Computed values

At the PBE+D3(BJ) level, a two-dimensional (2D) nanosheet of ordered Hf0.5Zr0.5S2 [C2/m, #12] (2-layer stack) shows an electron affinity of 5.31 eV.

According to SevenNet-0 (machine-learned potential), a neutral Ru monovacancy in TiRuO4 [P-42_1m, #113] (24-atom supercell, elemental reference states) has a defect formation energy of 3.51 eV.

At the PBE+D3 level, a neutral P-on-N antisite defect (site 1 of 3) in Ga4Al2N3P3 [P3m1, #156] (36-atom supercell, elemental reference states) (remark: doubtful: it includes the strain energy of another functional's geometry) shows a defect formation energy of 0.06 eV.

At the PBE+D3(BJ) level, a Cl dopant on a S site (next to 3 Mo) in ordered W0.5Mo0.5SSe [P3m1, #156] ((0001)-oriented, in-plane biaxial strain of -1.5%, 1 of 8 sites doped) shows a lattice constant a of 3.165 Å, a lattice constant c of 12.51 Å, a mean distance from the doped site to its 3 nearest neighbours of 2.482 Å and a change in volume per atom of 0.250 %.

At the PBE level, a (001)-oriented slab of Ni2Cu3 (~13 Å thick ({110} of the parent cubic lattice), outermost Ni replaced by Co) shows a calculated band gap of 0.00 eV.

According to LDA, a two-dimensional (2D) nanosheet of Li3AlGa2S6 [C2, #5] (2-layer stack) (remark: doubtful: it includes the strain energy of another functional's geometry) has a cleavage energy of 0.30 J/m².

According to AM05, TiHf2NbO8 [C2/m, #12] has a largest spin moment on one atom of 0.117 μB.

As measured, bulk Si (4-layer polytype, P63/mmc) has a band gap of 1.2 eV (optical transmission). According to PBE, hexagonal diamond elemental silicon (11-20) (H-capped slab of thickness 5.7 Å) has a calculated band gap of 2.19 eV.

At the PBEsol level, Sn3PtSe4S4 [C2/m, #12] shows a volume of 24.2 Å³ per atom.

At the TASK level, a neutral Sn monovacancy in ordered Sn0.5Ge0.25Si0.25O2 [Cmmm, #65] (24-atom supercell) (remark: doubtful) shows a net spin moment of the cell of 4 μB.

At the PBE level, Cd2HgS2Te (11-20) [P3m1, #156] (6.4 Å thick) shows a calculated smallest direct gap of 1.460 eV.

At the PBE+D3(BJ) level, BiSbSeTe2 [C2/m, #12] shows a volume of 30.8 Å³ per atom.

According to MACE-MPA-0+D3(BJ) (machine-learned potential), ordered Al0.125In0.875Te0.25Se0.375S0.375 [P3m1, #156] has an energy of formation of -0.48 eV per atom.

According to SevenNet-0+D3(BJ) (machine-learned potential), CdInAlO4 [R3m] has a shear modulus (Hill average) of 31.61 GPa, a Young's modulus (Hill average) of 88.76 GPa, an elastic constant C11 of 198.0 GPa, an elastic constant C12 of 117.2 GPa, an elastic constant C13 of 127.4 GPa and an elastic constant C33 of 263.0 GPa.

According to PBE0@PBE, InGaO3 (0001) [R-3, #148] (9.4 Å thick) has an electron affinity of 3.85 eV.

At the LDA level, Nb2AlC MAX phase shows a density of states within about 0.4 eV of the Fermi level of 0.372 states/eV per atom.